GGA-PBE run on trigonal Ga3PAs2 (space group #156), Ge_{P} center (site 1 of 2), 1 in 6 (remark: doubtful) finished: net spin magnetisation per cell = 0.100 μ_B, largest local spin magnetic moment μ_spin = 0.005 μ_B
BLYP+D3(BJ) run on orthorhombic SrCaH4(010) slab (space group #26), 6.9 Å film finished: surface energy γ = 1.01 J/m^2
GFN1-xTB (tight binding) run on Al4As3P (space group P-43m) finished: longitudinal wave velocity of the polycrystalline aggregate = 5.580 km/s, transverse wave speed c_T in a polycrystalline solid = 2.948 km/s, Debye temperature from elastic wave velocities = 352.6 K
HSE06@PBE run on tetragonal hafnium disulfide (space group #122), Al_{Hf} center, 25% Al finished: calculated widest gap in the density of states around E_F = 1.935 eV, calculated occupied-unoccupied gap = 1.496 eV, net spin magnetisation per cell = 1 μ_B, largest local spin magnetic moment μ_spin = 0.242 μ_B [expt.: undoped HfS2 (P-3m1): band gap = 1.7 eV]
GGA-PBE run on ThCr2Si2-type BaPd2As2 (space group I4/mmm), (100) surface, 9.0 Å film finished: surface energy γ = 0.62 J/m^2
GGA-PBE run on rhombohedral Li2TaNbO6(11-20) slab (space group #148), 7.7 Å film finished: electron affinity = 4.27 eV
rev-vdW-DF2 run on WMoS2Se2 (space group Pm) finished: hole eff. mass (directional harmonic avg.) = 0.818 m_e
GGA-PBE run on ZrGe (space group P63/mmc), (10-10) surface, 9.9 Å film (remark: doubtful) finished: electronic density of states near the Fermi level (within about 0.2 eV) = 0.293 states/eV per atom